DFT results

We ran r2SCAN+D3(BJ) on Au2SrSnCl6 (R-3) and found that its E$_f$ is -1.19 eV atom⁻¹. When tetragonal NbRuNiAl (#119) is calculated with DFT (LDA), the E$_f$ is -0.44 eV atom⁻¹. We ran DFT-PBEsol on rhombohedral InCrO$_2$ (#166) and found that its cell volume per atom is 12.6 Å3/atom. We ran DFT (LDA) on NbIrTiAl (F-43m) (remark: not the ground state; doubtful) and found that its E$_f$ is -0.44 eV atom⁻¹. We ran DFT-HSE06 on tetragonal BaMnPF (#129) and found that its net magnetization is 1.25 Bohr magnetons per atom. When Li3SbSe3S (Cm) is calculated with DFT-HSE06, the frequency of the highest optical mode at Γ in the computed cell is 370.2 cm^-1 and the formation energy referenced to the I$\bar{4}$2m phases of Li$_3$SbS$_4$ and Li$_3$SbSe$_4$ is 1.294 meV atom⁻¹. We ran DFT-PBEsol on γ′-TiCo$_3$ (-3.6% biaxial strain in the (111) plane) (remark: doubtful: the cells may be in different spin or electronic states, so their differences needn't come from the stated change; without LO-TO splitting) and found that its highest-frequency Γ mode without LO–TO splitting is 331 cm^-1. We ran r2SCAN+D3(BJ) on In6PAs5 (C222) and found that its E$_f$ is -0.37 eV atom⁻¹. When tetragonal CaCo$_2$Si$_2$ (#139) (on the lattice of CaAg2Si2) is calculated with rSCAN, the density of electronic states g(E) within roughly 0.2 eV on either side of the Fermi level is 0.507 states/eV per atom, the spin polarisation of the electronic states near the Fermi level is -0.72 % and the largest atomic spin magnetic moment is 0.860 μ_B. When orthorhombic TiRh (#63) is calculated with DFT-r2SCAN, the cell volume per atom is 14.7 Å3/atom. When TiRh (P4/mmm) is measured, the volume is 14.95 Å³/atom (diffraction). We ran DFT-PBEsol on SrH2CdO2Cl2 (P3m1) (remark: without LO-TO splitting) and found that its highest-frequency Γ mode without LO–TO splitting is 3614 cm^-1. We ran DFT-PBEsol on tetragonal Cd$_2$SePo (#122) and found that its VRH shear modulus G is 12.70 GPa, its Young's modulus E in the Hill approximation is 34.70 GPa, its elastic stiffness coefficient c$_{11}$ is 53.67 GPa, its elastic stiffness coefficient c$_{12}$ is 37.91 GPa, its elastic stiffness coefficient c$_{13}$ is 38.10 GPa and its elastic stiffness coefficient c$_{33}$ is 52.79 GPa.